Simulation summary

When Al3 Li2 O6 Pt1 [R-3m, no. 166] is calculated with r2SCAN meta-GGA, the computed bandgap energy is 0.00 eV. We ran r2SCAN meta-GGA on Ba1 Mg1 N4 Sr1 W1 [P21/m, no. 11] and found that its computed bandgap energy is 2.39 eV. We ran HSE06 hybrid DFT on silicon phosphide [P-3m1, no. 164] and found that its computed bandgap energy is 2.01 eV. Experiment gives SiP (Cmc21) a band gap of 1.71 eV. When F1 O4 Tm3 [C2/c, no. 15] is calculated with HSE06 hybrid DFT (remark: 4f levels left out), the computed bandgap energy is 5.65 eV. When O5 Sc1 Si1 Y1 [C2/c, no. 15] is calculated with HSE06 hybrid DFT, the computed bandgap energy is 6.59 eV. We ran r2SCAN+rVV10 on BeGa2GeP4 [I-42m] and found that its computed bandgap energy is 1.33 eV. When Sn3GeS4 [R3] is calculated with r2SCANh, the computed bandgap energy is 1.98 eV. In the lab, Ge0.25Sn0.75S (Pnma) shows a band gap of 1.27 eV (nanostructure, diffuse reflectance). We ran HSE06+D3 on Ag1 P2 S6 Sc1 [P-31c, no. 163] and found that its computed bandgap energy is 2.94 eV. We ran r2SCAN meta-GGA on Ca1 Os6 Pt2 Sb24 Sr1 [R-3, no. 148] and found that its computed bandgap energy is 0.34 eV. We ran HSEsol on Li3TaZn2As4 [P-42m] (no spin) and found that its computed bandgap energy is 1.71 eV. We ran r2SCAN meta-GGA on Br1 I1 Pd1 [I-4, no. 82] and found that its computed bandgap energy is 0.89 eV. When Lu2 N4 Ta3 [P63/mmc, no. 194] is calculated with r2SCAN meta-GGA, the computed bandgap energy is 0.00 eV.